{"compound": "CaGe₂O₅", "space_group": "Pbam, No. 55", "method": "hybrid DFT (HSE06)", "atomic volume [Å3/atom]": 10.9, "measured": "CaGe2O5 (P1): volume 11.28 Å³/atom (diffraction)"}